| Formula | Space group | Method | Fractional change in magnetic moment per fractional change in volume | Bulk modulus of elasticity [GPa] | expt. |
|---|---|---|---|---|---|
| FeSi-type manganese monosilicide | - | r2SCAN | 0.93 | 187 | bulk modulus 167 GPa (X-ray diffraction in a diamond anvil cell) |
| Al2PtFe | Fm-3m | r2SCAN | 3.31 | 153 | - |
| Ti2AgAl3 | R-3m | r2SCAN | 1.05 | 120 | - |
| V3Rh2Ir | Cmmm | r2SCAN | 6.02 | 233 | - |
| Ta5Mn4Co | P4/mmm | r2SCAN | 0.77 | 246 | - |
| CrTeS | P3m1 | r²SCAN+rVV10 | 0.24 | 33.6 | - |
| Pt4NiCo5 | Pmmm | r2SCAN | 0.41 | 225 | - |
| Al3Pd2Yb | P6/mmm | r2SCAN | -1.05 | 112 | - |